Calculated properties

CoAl (P213) | r2SCAN | density 6.066 g/cm³ | mean distance to the nearest neighbour 2.356 Å | lattice constant a 4.548 Å | mean distance from Co to its 7 nearest neighbours 2.438 Å [measured: CoAl (Pm-3m): density = 6.07 g/cm³ (pycnometric)]
In6PAs4Sb (Pmm2) | r2SCAN | density 5.432 g/cm³ | mean distance to the nearest neighbour 2.648 Å | lattice constant a 4.354 Å | lattice constant b 4.354 Å | lattice constant c 18.41 Å | mean distance from the In site to its 4 nearest neighbours 2.664 Å
Sc3As2 (R-3m) | r2SCAN | density 4.143 g/cm³ | mean distance to the nearest neighbour 2.669 Å | lattice constant a 3.813 Å | lattice constant c 27.19 Å | mean distance from the As site to its 6 nearest neighbours 2.690 Å
HfIrGa5 (P4/mmm) | r2SCAN | density 10.13 g/cm³ | mean distance to the nearest neighbour 2.617 Å | lattice constant a 4.219 Å | lattice constant c 6.627 Å | mean distance from the Hf site to its 14 nearest neighbours 2.963 Å
Sc3SeS2 (Cmcm) | r2SCAN | density 4.074 g/cm³ | mean distance to the nearest neighbour 2.629 Å | lattice constant a 11.06 Å | lattice constant b 6.367 Å | lattice constant c 6.435 Å | mean distance from S to its 6 nearest neighbours 2.640 Å
YAgZrS4 (Imma) | r2SCAN | density 4.173 g/cm³ | mean distance to the nearest neighbour 2.572 Å | lattice constant a 7.613 Å | lattice constant b 7.894 Å | lattice constant c 11.02 Å | mean distance from the Zr site to its 6 nearest neighbours 2.586 Å
W2IrPt (P4/mmm) | r2SCAN | density 20.73 g/cm³ | mean distance to the nearest neighbour 2.737 Å | lattice constant a 3.871 Å | lattice constant c 4.036 Å | mean distance from the Ir site to its 12 nearest neighbours 2.776 Å
YIn3Cu4O8 (R-3m) | r2SCAN | density 5.971 g/cm³ | mean distance to the nearest neighbour 1.924 Å | lattice constant a 6.736 Å | lattice constant c 17.31 Å | mean distance from Y to its 6 nearest neighbours 2.265 Å | mean distance from In to its 6 nearest neighbours 2.197 Å
InZrF5 (Imm2) | r2SCAN | density 3.329 g/cm³ | mean distance to the nearest neighbour 2.088 Å | lattice constant a 7.791 Å | lattice constant b 9.174 Å | lattice constant c 4.201 Å | mean distance from the Zr site to its 6 nearest neighbours 2.023 Å
BeMg3S4 (P-43m) | r2SCAN | density 2.138 g/cm³ | mean distance to the nearest neighbour 2.270 Å | lattice constant a 5.465 Å | mean distance from Mg to its 4 nearest neighbours 2.439 Å
Hf2RhAg3 (P4mm) | r2SCAN | density 12.19 g/cm³ | mean distance to the nearest neighbour 2.802 Å | lattice constant a 3.477 Å | lattice constant c 8.827 Å | mean distance from the Ag site to its 10 nearest neighbours 2.894 Å
Sc2CdO4 (R3m) | r2SCAN | density 4.754 g/cm³ | mean distance to the nearest neighbour 2.087 Å | lattice constant a 3.426 Å | lattice constant c 27.46 Å | mean distance from the Cd site to its 4 nearest neighbours 2.178 Å
Ir2PtAl4 (R-3m) | r2SCAN | density 10.92 g/cm³ | mean distance to the nearest neighbour 2.517 Å | lattice constant a 4.215 Å | lattice constant c 20.39 Å | mean distance from the Pt site to its 14 nearest neighbours 2.778 Å
NbSeS (Pm) | r2SCAN+D3(BJ) | density 5.388 g/cm³ | mean distance to the nearest neighbour 2.508 Å | mean distance from Se to its 3 nearest neighbours 2.602 Å | mean distance from S to its 3 nearest neighbours 2.469 Å
rock-salt CdSe, ε_biax = +1% in the (001) plane | PBEsol | density 7.043 g/cm³ | mean distance to the nearest neighbour 2.794 Å | shortest distance from Cd to its first shell of neighbours 2.794 Å | longest distance from Cd to its first shell of neighbours 2.842 Å | strain normal to the (001) plane -0.711 % [measured: unstrained CdSe (hexagonal, P63mc): density = 5.655 g/cm³ (single crystal, 298 K)]
Cu7Al (Fm-3m) | r2SCAN | density 8.312 g/cm³ | mean distance to the nearest neighbour 2.554 Å | lattice constant a 7.224 Å | mean distance from the Cu site to its 12 nearest neighbours 2.554 Å
TaW2MoN4 (Pmm2) | r2SCAN | density 14.09 g/cm³ | mean distance to the nearest neighbour 2.174 Å | lattice constant a 2.881 Å | lattice constant b 5.739 Å | lattice constant c 4.992 Å | mean distance from the N site to its 6 nearest neighbours 2.197 Å
Ti2TaVMn (Fmm2) | PBEsol | density 8.762 g/cm³ | mean distance to the nearest neighbour 2.592 Å | mean distance from V to its 14 nearest neighbours 2.855 Å | mean distance from Ta to its 14 nearest neighbours 2.888 Å
ordered Ba0.2Ca0.8O (C2/m) | r2SCAN | density 4.103 g/cm³ | mean distance to the nearest neighbour 2.362 Å | lattice constant a 11.62 Å | lattice constant b 3.479 Å | lattice constant c 8.679 Å | β of the conventional cell 119.4 °
SnH (R-3m) | r2SCAN+D3(BJ) | density 5.073 g/cm³ | mean distance to the nearest neighbour 1.729 Å | lattice constant a 4.726 Å | lattice constant c 12.15 Å | mean distance from the Sn site to its first shell of neighbours 1.729 Å
Li3YSb2 (P-3m1) | r2SCAN | density 4.585 g/cm³ | mean distance to the nearest neighbour 2.814 Å | lattice constant a 4.533 Å | lattice constant c 7.188 Å | mean distance from the Sb site to its 10 nearest neighbours 3.008 Å
BaSiF6 (Fm-3m), ε_biax = +1.5% in the (001) plane | r2SCAN | density 2.874 g/cm³ | mean distance to the nearest neighbour 1.807 Å | shortest distance from Si to its first shell of neighbours 1.694 Å | longest distance from Si to its first shell of neighbours 1.700 Å | strain normal to the (001) plane -0.293 % [measured: unstrained BaSiF6 (R-3m): density = 4.279 g/cm³ (288 K)]
MnZn4 (Im-3m) | r2SCAN (remark: not the ground state) | density 5.576 g/cm³ | mean distance to the nearest neighbour 2.483 Å | lattice constant a 5.734 Å | mean distance from the Zn site to its 2 nearest neighbours 2.483 Å
KF2 (R-3m) | PBEsol | density 2.050 g/cm³ | mean distance to the nearest neighbour 2.090 Å | lattice constant a 4.304 Å | lattice constant c 23.36 Å | mean distance from the K site to its 5 nearest neighbours 2.633 Å
MgSc2Ag (Fm-3m) | r2SCAN | density 4.329 g/cm³ | mean distance to the nearest neighbour 3.024 Å | lattice constant a 6.985 Å | mean distance from the Sc site to its 8 nearest neighbours 3.024 Å
Cs2ZnCl2F3 (Cmmm) | r2SCAN | density 4.180 g/cm³ | mean distance to the nearest neighbour 2.354 Å | lattice constant a 7.825 Å | lattice constant b 11.10 Å | lattice constant c 4.200 Å | mean distance from F to its nearest neighbour 1.959 Å
CaAl2Te4 (Cccm) | r2SCAN | density 4.451 g/cm³ | mean distance to the nearest neighbour 2.738 Å | lattice constant a 6.756 Å | lattice constant b 11.55 Å | lattice constant c 11.55 Å | mean distance from the Al site to its 4 nearest neighbours 2.635 Å
Y6WO12 (R-3) | HSE06 | density 5.918 g/cm³ | mean distance to the nearest neighbour 2.087 Å | lattice constant a 9.743 Å | lattice constant c 9.310 Å | mean distance from Y to its 6 nearest neighbours 2.288 Å [measured: a = 9.751, c = 9.332 Å (diffraction); Y6WO12 (Fm-3m): density = 6000 kg/m³]
MgZn6Se6Te (R3m) | r2SCAN | density 5.019 g/cm³ | mean distance to the nearest neighbour 2.477 Å | lattice constant a 4.071 Å | lattice constant c 70.40 Å | mean distance from the Zn site to its 4 nearest neighbours 2.480 Å
Ta2VSi2 (P4/mbm) | r2SCAN | density 10.52 g/cm³ | mean distance to the nearest neighbour 2.474 Å | lattice constant a 6.456 Å | lattice constant c 3.551 Å | mean distance from the V site to its 4 nearest neighbours 2.529 Å
Zr2Zn (P63/mmc) | r2SCAN | density 6.875 g/cm³ | mean distance to the nearest neighbour 2.847 Å | lattice constant a 4.822 Å | lattice constant c 5.946 Å | mean distance from the Zn site to its 11 nearest neighbours 3.021 Å
W2Mo2Si7Ge (I4mm) | r2SCAN | density 8.438 g/cm³ | mean distance to the nearest neighbour 2.590 Å | lattice constant a 4.556 Å | lattice constant c 15.71 Å | mean distance from Ge to its 10 nearest neighbours 2.642 Å | mean distance from Si to its 10 nearest neighbours 2.626 Å